Calculated properties

compound & space group & case & functional & remark & result & experiment \\
\hline
Sr5CaAg4Zn2 & C2/m & - & PET-OMAD-S (machine-learned potential) & - & formation energy -0.20 eV per atom & - \\
TaVAu6 & Cmmm & - & GGA-PBEsol & - & longitudinal speed of sound in a polycrystal 3.798 km/s; transverse speed of sound in a polycrystal 1.719 km/s; elastic Debye temperature 226.0 K & - \\
rhombohedral Ca2LiO2Br & R-3m, #166 & - & HSE06+BSE & - & binding energy of the lowest direct exciton 0.534 eV; energy of the lowest bright exciton 4.129 eV; refractive index at 589 nm with excitons 1.969 & - \\
rhombohedral La2Rh & R-3m, #166 & - & optB88-vdW & - & density of states within about 0.2 eV of the Fermi level 1.088 states/eV per atom; mean Fermi velocity 3.456 10⁵ m/s & - \\
orthorhombic Co4AlInGaGe & Pmm2, #25 & - & optB86b-vdW & - & net magnetic moment 0.22 μB per atom & - \\
MgCdSe2 & I-42d & - & PET-OMAD-S (machine-learned potential) & - & elastic constant C44 19.09 GPa; Poisson's ratio (Hill average) 0.379; longitudinal speed of sound in a polycrystal 3.840 km/s; transverse speed of sound in a polycrystal 1.697 km/s; elastic Debye temperature 189.8 K & - \\
tetragonal CoAuSn4 & P4/mmm, #123 & - & rMS-RPBEl & - & formation energy -0.13 eV per atom & - \\
monoclinic Cs2BaCaZnSe4 & Cm, #8 & - & HSE & - & calculated band gap 2.54 eV & - \\
Mg2AuAs & Fm-3m & - & GGA-PBEsol & - & formation energy -0.44 eV per atom & - \\
cubic titanium trialuminide & - & -0.5% strain applied along the [110] axis & vdW-DF3-opt1 & - & lowest optical phonon at the zone centre (negative if imaginary) 255.7 cm⁻¹ & - \\
orthorhombic SrCaRh4Sn4 & Cmmm, #65 & - & PET-OMAD-S (machine-learned potential) & - & volume 21.6 Å³ per atom & - \\
orthorhombic Pt3Zn & Cmmm, #65 & - & HSE & - & volume 14.7 Å³ per atom & Pt3Zn (Pm-3m): volume 14.75 Å³/atom (diffraction) \\
In2GaAl3As6 & P31m & - & DFT-LDA & - & calculated band gap 0.57 eV & - \\
trigonal AlIr2Sn2 & P-3m1, #164 & - & vdW-DF2 & doubtful: it relaxed to a cell whose proportions differ from the given one's by over 8% & formation energy -0.21 eV per atom & - \\
monoclinic BaNbSbO6 & Cm, #8 & - & HSE & - & formation energy -2.39 eV per atom & - \\
monoclinic rhodium tribromide & C2/m, #12 & external pressure of 4 GPa & r2SCAN+D3(BJ) & - & volume 23.2 Å³ per atom & - \\
tetragonal GdAgGa2Al & I-4m2, #119 & - & HSE & - & elastic constant C13 52.31 GPa; elastic constant C33 174.9 GPa; elastic constant C44 64.36 GPa; largest spin moment on one atom 7.168 μB; Poisson's ratio (Hill average) 0.228; longitudinal speed of sound in a polycrystal 4.662 km/s & - \\
cubic Sr6SnPbNF & F-43m, #216 & - & DFT-LDA & - & formation energy -1.32 eV per atom & - \\
tetragonal SrCdIn2Sn & I4mm, #107 & - & HSE & - & calculated band gap 0.00 eV & - \\
cubic TiRh7 & Fm-3m, #225 & biaxial ε_∥ = +3%, (001) plane & HSE & - & density of states within about 0.2 eV of the Fermi level 0.846 states/eV per atom; energy relative to the unstrained cell 30.77 meV/atom; mean in-plane stress, positive in tension 11.34 GPa & - \\
orthorhombic ScWO4 & Cmmm, #65 & - & GGA-PBEsol & without LO-TO splitting & highest zone-center phonon frequency 820 cm⁻¹ & - \\
ZrAgAl & P-6m2 & - & MACE-MPA-0 (machine-learned potential) & - & lowest optical phonon at the zone centre (negative if imaginary) 93.11 cm⁻¹ & - \\
anatase TiO2 & I41/amd & +0.8% uniaxial strain along [001] & Buckingham (force field) & - & energy relative to the unstrained cell 0.373 meV/atom; uniaxial stress, positive in tension 1.321 GPa & - \\
orthorhombic CaN6 & Fddd, #70 & - & DFT-LDA & - & volume 12.3 Å³ per atom & - \\
YScCu & I4mm & - & HSEsol & - & elastic Debye temperature 323.0 K & - \\
TiWN2 & P-6m2 & - & vdW-DF3-opt1 & doubtful: it includes the strain energy of another functional's geometry & formation energy -1.06 eV per atom & - \\
Ga3AlSbAs3 & Amm2 & - & PET-MAD-S 1.6 (machine-learned potential) & - & bulk modulus 62 GPa & - \\
Ni3Ge & P63/mmc & - & r²SCAN & - & lattice constant a 5.023 Å; lattice constant c 4.040 Å; density 9.358 g/cm³; mean distance to the nearest neighbour 2.485 Å; shortest distance from Ni to its first shell of neighbours 2.484 Å; longest distance from Ni to its first shell of neighbours 2.519 Å & - \\
tetragonal YNiHgGe2 & I-4m2, #119 & biaxial ε_∥ = +2.25%, (001) plane & HSE & without LO-TO splitting & highest zone-center phonon frequency 279 cm⁻¹ & - \\
cubic Cd2Y & Fd-3m, #227 & constrained to the Mg2Y lattice & HSE & - & calculated band gap 0.00 eV & - \\
orthorhombic V2TaSn & Cmcm, #63 & constrained to the Ti2TaSn lattice & GGA-PBEsol & - & lowest optical phonon at the zone centre (negative if imaginary) 67.11 cm⁻¹ & - \\
monoclinic ZrHf2S2Se4 & C2, #5 & - & HSE & - & calculated band gap 1.22 eV & - \\